hexagonal Sn3Sc5 (P63/mcm)
functional: r2SCAN
unit cell dimension a: 8.424 Å
cell length c: 6.095 Å
lab value: a = 8.35, c = 6.055 Å (diffraction)

tetragonal CuCo2Ti2(1 0 1) surface (P4/mbm), 10.5 Å film
functional: r2SCAN
avg. NN distance rNN: 2.366 Å
height difference between the highest and lowest nuclei in the film: 9.840 Å
shortest interatomic distance: 2.197 Å

monoclinic SnZrS4 (Cm)
functional: r2SCAN+D3(BJ)
density: 4.046 g/cm3
avg. NN distance rNN: 2.553 Å
unit cell dimension a: 24.54 Å
length of lattice vector b: 3.654 Å
cell length c: 6.413 Å
β angle of the conventional unit cell: 105.1 °

monoclinic HgAg2GeS3Se (Cm), point defect Ga_Hg, 1 in 4
functional: r2SCAN
calculated maximum gap around the Fermi energy: 0.237 eV
calculated energy of the lowest unoccupied state relative to the highest occupied state: 0.000 eV